Calculated properties

crystal; space group; case; functional; remark; result; experiment
MgLa2GeO6; R-3; -2% biaxial strain in the (0001) plane; r2SCAN; doubtful; hole effective mass (harmonic mean over directions) 1.699 m_0; -
Na₂UF₈; I4/mmm, No. 139; (001) biaxial strain, ε = +3.6%; r2SCAN; -; "hole effective mass (harmonic mean over directions) 4.320 m_0; strain energy per atom 4.308 meV per atom; avg. in-plane stress (+ = tension) 1.225 GPa"; -
Al₃GaGe₄Se₄; R-3m, No. 166; -; HLE16; -; hole effective mass (harmonic mean over directions) 0.224 m_0; -
caesium nickel fluoride (CsNiF₃); Pm-3m, No. 221; -; r2SCAN; not the ground state; "hole effective mass (harmonic mean over directions) 3.691 m_0; maximum local spin moment 1.799 μ_B"; CsNiF3 (P63/mmc): ordered moment 2.26 μB (for Ni, neutron diffraction)
Co₄As₄Te₃Se; R3, No. 146; -; r2SCAN; -; hole effective mass (harmonic mean over directions) 0.330 m_0; -
HfIn₂F₈; C2/m, No. 12; -; LDA; -; hole effective mass (harmonic mean over directions) 1.333 m_0; -
Y3ScO6; R3; +0.8% uniaxial strain along [0001]; r2SCAN; doubtful; hole effective mass (harmonic mean over directions) 2.525 m_0; -
Mg₂Hg₂S₃Se; Cmm2, No. 35; -; GAM; -; "hole effective mass (harmonic mean over directions) 0.381 m_0; shear modulus (VRH average) 18.12 GPa; Hill-averaged Young's modulus 47.91 GPa; Poisson's ratio (Voigt–Reuss–Hill average) 0.322; polycrystalline longitudinal sound velocity 3.754 km/s"; -